Computed values

1. MgCN2 (R-3m), +3% uniaxial strain along [0001]: DFT-r2SCAN average Poisson strain -0.763 %
2. In4AlNSb4 (R3m): PET-MAD-S 1.6 (machine-learned potential) softest optical mode frequency at q = 0 (negative if unstable) -217.7 cm-1
3. WSn3S3Se5 (P3m1): rVV10 K0 37 GPa
4. GdScO2 (R-3m), at 12 GPa: SevenNet-0 (machine-learned potential) softest optical mode frequency at q = 0 (negative if unstable) 39.96 cm-1
5. TiMoSiGe (Pmm2): LDA (VWN) near-Fermi-level density of states (DOS, window half-width ≈ 0.2 eV) 0.484 states/eV per atom
6. TiMoCu (P4/nmm), +1.5% biaxial strain in the (100) plane, other dimensions held: LAK near-Fermi-level density of states (DOS, window half-width ≈ 0.2 eV) 0.477 states/eV per atom
7. chalcopyrite silver indium sulfide, +2% uniaxial strain along [100]: DFT-PBEsol energy relative to the unstrained structure 0.804 meV/atom, longitudinal stress in uniaxial tension (+) or compression (−) 0.552 GPa
8. γ-cesium lead iodide, -0.5% biaxial strain in the (001) plane: optPBE-vdW calculated Eg (direct) 2.570 eV
9. titanium orthosilicate (I-4m2): r2SCAN+D3(BJ)-ATM (remark: doubtful) hole effective mass (harmonic mean over directions) 3.475 m0
10. delafossite silver indium oxide (R-3m): r2SCAN-L calculated Eg (direct) 1.219 eV [lab value: smallest direct gap 3.0 eV (3-layer polytype, powder, diffuse reflectance)]
11. In2CO (I-42d): SevenNet-0 (machine-learned potential) (remark: without LO-TO splitting) highest Γ-point phonon frequency 609 cm-1
12. Cs2Li2SSe (P4mm): MGGAC calculated electronic band gap 3.17 eV